First-principles data

Crystal	Symmetry	Case	experimental value	Functional	Result
Li2FeCo3O8	R3m	-	-	DFT (PBEsol)	total magnetic moment per atom 0.21 μB per atom
Hf2Au	I4/mmm	+1.5% biaxial strain in the (001) plane	-	DFT (PBE)	electronic DOS in a window of about ±0.2 eV centered on the Fermi energy 0.406 states/eV per atom; mean Fermi speed 4.375 10⁵ m/s; strain energy per atom 4.145 meV atom⁻¹; mean in-plane stress σ∥ (positive = tensile) 2.166 GPa
alpha-NiS	P63/mmc	started as P63/mmc	volume = 13.71 Å³/atom (300 K, diffraction)	DFT (r2SCAN)	cell volume per atom 13.2 A^3/atom
NbMo3S8	P-6m2	under uniaxial strain of -0.75% in the [0001] direction	-	PBE+D3(BJ)	lattice constant a 3.186 Å; c lattice constant 23.79 Å; ρ 5.058 g/cc; average distance from each atom to its closest neighbor 2.414 Å; d_min(S–first shell) 2.405 Å; distance from sulfur to the furthest atom in its first coordination sphere 2.441 Å